Calculated properties

Crystal	Symmetry	System	Functional	Remark	Result	measured
ordered Mg0.5Zn0.5O	P-3m1	-	r2SCAN+D3(BJ)-ATM	-	calculated direct band gap 2.668 eV	Mg0.5Zn0.5O (alloy, P63mc): band gap 4.5 eV (film)
PbHgSSe	Pmm2	-	HSE06 hybrid DFT	-	calculated direct band gap 1.578 eV	-
chalcopyrite copper gallium diselenide	-	-1.6% biaxial strain in the (001) plane	DFT-LDA	-	calculated direct band gap 0.163 eV	unstrained CuGaSe2 (I-42d): band gap 1.68 eV (bulk)
ZnO (zinc oxide)	-	-3% biaxial strain in the (11-20) plane	DFT (PBE)	-	ε_⊥ (normal to the (11-20) plane) 3.430 %	-
SrBaRu2O6	Fm-3m	-	SevenNet-0 (machine-learned potential)	-	atomic volume 13.0 A^3/atom	-
TiKPCl	R3m	-3% uniaxial strain along [0001]	DFT (PBEsol)	-	average Poisson strain 0.978 %	-
L10 PtNi	P4/mmm	-	DFT (PBEsol)	-	crystallographic density D_x 16.43 g/cm³; average distance from each atom to its closest neighbor 2.604 angstrom; cell parameter a 2.678 angstrom; c-axis lattice parameter 3.575 angstrom; mean Pt-site bond distance (CN = 12) 2.629 angstrom	-
TiHfSi2O8	I-4m2	+2.4% biaxial strain in the (001) plane, other dimensions held	DFT (PBEsol)	doubtful	electron effective mass m* 3.67 m₀	-
rock-salt TiN	Fm-3m	+3% shear strain between [001] and [110]	PET-MAD-S 1.6 (machine-learned potential)	without LO-TO splitting	maximum zone-center phonon frequency (no LO-TO splitting) 538 cm-1	-
MoTi2Hf2N5	I4mm	-	r2SCAN meta-GGA	-	electronic DOS in a window of about ±0.2 eV centered on the Fermi energy 0.403 states/eV per atom	-
GaAl2B3N6	Amm2	-	PBE+D3(BJ)	-	cell parameter a 5.690 angstrom; cell length b 2.791 angstrom; c-axis lattice parameter 15.12 angstrom; crystallographic density D_x 3.321 g/cm³; average distance from each atom to its closest neighbor 1.571 angstrom	-
PtSnSe4	-	nanosheet	PET-MAD-S 1.6 (machine-learned potential)	-	lowest optical phonon frequency at Γ (imaginary shown as negative) 77.59 cm-1	-
ordered Ge0.1Si0.9	Cm	-2% uniaxial strain along [010]	LAK	-	hole effective mass (harmonic mean over directions) 0.227 m₀	-
Zn2EuPAs	P3m1	+3.6% shear strain between [11-20] and [1-100]	revPBE	-	maximum local spin moment 6.746 μ_B	-
PbHfO2S	P4/mmm	at 9 GPa	DFT (PBE)	-	atomic volume 16.5 A^3/atom	-
Ba2AlTaO6	Fm-3m	-	HSE06@PBE	-	calculated band gap 5.37 eV	-
Pb4SSeTe2	C2/m	-	GLLB-SC	doubtful	hole effective mass (harmonic mean over directions) 0.133 m₀	-
FeB4 (iron tetraboride)	Pnnm	-3% biaxial strain in the (010) plane	DFT (PBEsol)	-	atomic volume 6.7 A^3/atom	unstrained FeB4 (Pnnm): volume 7.28 Å³/atom (diffraction)
SnGe2SiO8	C2	+1.5% biaxial strain in the (100) plane	DFT (PBEsol)	-	cell parameter a 6.996 angstrom; cell length b 7.118 angstrom; c-axis lattice parameter 7.531 angstrom; crystallographic density D_x 3.720 g/cm³; average distance from each atom to its closest neighbor 1.719 angstrom; minimum distance from Ge to its nearest neighbors 1.744 angstrom	-
wurtzite silicon carbide	-	started as wurtzite	PET-OMAD-S (machine-learned potential)	-	relative energy E_rel vs. the P63mc (form 1) polymorph 3.80 meV per atom	-
Co3RuSi8	C2/m	-	DFT (PBEsol)	-	electronic DOS in a window of about ±0.4 eV centered on the Fermi energy 0.405 states/eV per atom	-
La4Ga2N5	C2/m	-	DFT (PBEsol)	-	mean Ga-site bond distance (CN = 2) 1.853 angstrom	-
CdSrF4	P4/mmm	-	DFT (PBE)	-	crystallographic density D_x 5.005 g/cm³; average distance from each atom to its closest neighbor 2.433 angstrom; cell parameter a 4.010 angstrom; c-axis lattice parameter 5.694 angstrom; mean Cd-site bond distance (CN = 8) 2.420 angstrom	-
Ga2Co3FeMo2	Pn-3m	-	DFT (PBE)	-	atomic volume 12.8 A^3/atom	-